First-principles data

## Ru7Co (P-6m2)
r2SCAN meta-GGA results
shear modulus: 175 GPa
elastic modulus (E): 442 GPa

## In9B28N37 (P3)
r2SCAN meta-GGA results
formation energy per atom: -1.0 eV per atom

## Hg2ScIn3Sn2S12 (C2/m), (11-2) surface
r²SCAN+rVV10 results
surface energy per unit area: 0.5 J/m2

## AgCs2Cl3 (Pnma)
r²SCAN+rVV10 results
interband spacing to the next-higher band at the electron band edge: 0.71 eV
minimum energy spacing between the highest and second-highest valence bands near the band edge: 0.00 eV
m_h* along the lightest direction: 2.86 m_0
largest principal effective mass of holes: 27.93 m_0
absolute VBM offset between spin channels: 0.00 eV
splitting between the top two valence bands at the VBM: 0.05 eV

## Ta2La2Rb2O9 (P4/mmm)
r2SCAN meta-GGA results
electron self-trapping energy: 0.50 eV
separation between the self-trapped electron level and the bottom of the conduction band: 1.70 eV
Ta-site electron polaron level below the conduction band edge: 1.70 eV

## Li2SbF5 (Cm)
r2SCAN meta-GGA results
computed E_g: 5.7 eV

## Sn6Au6Li11K (P-3m1)
r²SCAN+rVV10 results
shear modulus: 20 GPa
elastic modulus (E): 53 GPa

## half-Heusler RhHfAs(311)
r2SCAN meta-GGA results
remark: may be polar
surface energy per unit area: 2.0 J/m2

## Nb3I6F (Cmce)
r²SCAN+rVV10 results
formation energy per atom: -0.9 eV per atom

## Si5Se (Cmcm)
r²SCAN+rVV10 results
shear modulus: 38 GPa
elastic modulus (E): 92 GPa

## GaNbSi (Fdd2)
HSE06 hybrid DFT results
volume per atom: 15 Å^3/atom

## KSiON (Cmce)
HSE06 hybrid DFT results
computed E_g: 4.4 eV

## Be4PoTe3 (Pmn21)
r²SCAN+rVV10 results
shear modulus: 41 GPa
elastic modulus (E): 99 GPa

## MgZnS2 (P3m1)
HSE06 hybrid DFT results
computed E_g: 3.3 eV

## GdLu2H3O3 (I-4m2)
r2SCAN meta-GGA results
max. atomic moment: 6.84 μ_B
magnetisation μ_0M: 0.00 T
FM stabilisation energy against the most favourable competing order: -3 meV per magnetic atom

## GaAs2O6 (P63)
HSE06 hybrid DFT results
computed minimum direct band gap: 4.28 eV
computed E_g (with SOC): 4.21 eV

## Sc8CsGe2S8 (P2/m)
r2SCAN meta-GGA results
shear modulus: 29 GPa
elastic modulus (E): 72 GPa

## SnWO4 (C2/c)
r2SCAN meta-GGA results
high-frequency dielectric constant: 4.97
wavenumber of the lowest optical phonon at the Γ point: -66 cm-1
ω_max(Γ) with LO–TO splitting: 949 cm-1

## Cu3AsS4 (I-42m)
the study of doping limits (r²SCAN, against HSE06's band edges) results
p-type doping limit relative to the valence band maximum: -1.17 eV
E_C − E_F at the n-type doping limit: 0.14 eV

## SnMoO4F2 (P-1), no spin
r²SCAN+rVV10 results
calculated density: 5.03 g/cm3
E_coh per atom: 5.03 eV per atom

## Pb2RbI5 (I4/mcm)
HSE06 hybrid DFT results
computed minimum direct band gap: 2.71 eV
computed E_g (with SOC): 2.14 eV

## FeMg3O4 (Pm-3m)
r²SCAN+U results
calculated density: 4.19 g/cm3
energy above the convex hull of competing phases: 19 meV per atom

## YTa(BF4)2F6 (P422)
r2SCAN meta-GGA results
net magnetization: 0.0 μB/atom

## PdAlGe2Ir2Te3 (P21/c)
r²SCAN+rVV10 results
formation energy per atom: -0.5 eV per atom

## Li3NbO4 (Pnma)
r2SCAN meta-GGA results
volume per atom: 12 Å^3/atom
observed: Li3NbO4 (C2/m): volume = 9.39 Å³/atom (20 K, diffraction)

## Os2GeSi2 (Pbcn), (100) surface
DFT (PBEsol) results
remark: may be polar
surface energy per unit area: 2.3 J/m2

## La3Ta3N8 (P21/c), (001) surface
r2SCAN meta-GGA results
E_vac − E_VBM: 5.0 eV

## VTi2BC2 (Cmcm)
r2SCAN meta-GGA results
net magnetization: 0.0 μB/atom

## ordered Mg0.75Zn0.25In0.25Ga1.75Te4(111) (P-4)
r2SCAN meta-GGA results
surface energy per unit area: 0.4 J/m2

## Ti7NaN8 (Fm-3m)
r2SCAN meta-GGA results
volume per atom: 10 Å^3/atom

## La4N3F (Cmmm)
r2SCAN meta-GGA results
calculated density: 7.01 g/cm3
energy above the convex hull of competing phases: 23 meV per atom
E_coh per atom: 5.81 eV per atom
N(E_F): 0.34 per eV per atom

## Ca4SiTe2(021) (Cc)
r2SCAN meta-GGA results
surface energy per unit area: 0.6 J/m2